r2SCAN run on Ti4Ga2AlGe5 (I-4m2) finished: net magnetization = 0.0 μB per atom
r2SCAN run on Sc2Ti3Ge4 (Pnma), (001) face finished: E_vac − E_F = 4.0 eV
HSE06 run on Cu3GeP7 (P21/m) finished: calculated band-gap energy = 0.7 eV
r2SCAN run on Sr6Nb7O21 (R-3) finished: net magnetization = 0.0 μB per atom
r2SCAN+U run on SnVO4 (P-1) finished: calculated minimum direct band gap = 1.07 eV, calculated band gap with SOC = 0.97 eV
HSE06 run on ZnGeTeO6 (P42nm) finished: heat of formation = -1.3 eV atom⁻¹
r2SCAN run on Pd13Si2 (P-1), (212) face finished: E_vac − E_F = 5.0 eV
r2SCAN run on LiMn6Ge6 (P6/mmm) finished: shear modulus G = 82 GPa, Young's modulus (Y) = 202 GPa
r2SCAN run on GeSiO4 (I-4), neutral O vacancy finished: total magnetic moment difference (cell with one vacancy minus perfect cell) = 0.00 μB
HSE06 run on NaBaNdWO6 (F-43m) (remark: 4f levels left out) finished: calculated band-gap energy = 3.9 eV
r2SCAN+rVV10 run on X2-Lu2SiO5 (C2/c) finished: cell volume per atom = 13 Å3/atom [experiment: volume = 12.84 Å³/atom (293 K, diffraction)]
r2SCAN+rVV10 run on CdSnF6 (R-3) finished: net magnetization = 0.0 μB per atom
r2SCAN run on Cu6ZnIn (Pmm2) finished: cell volume per atom = 13 Å3/atom
rev-vdW-DF2 run on Y8C3N (R-3m) finished: crystal density = 4.79 g/cm³
r2SCAN+U+rVV10 run on CoMoTeO6 (P2_12_12) finished: net magnetization = 0.0 μB per atom
r2SCAN run on Ti6O2N (P-31m) finished: crystal density = 5.08 g/cm³, energy relative to competing phases = 23 meV per atom, cohesive energy = 6.06 eV atom⁻¹, N(E_F) = 0.67 per eV per atom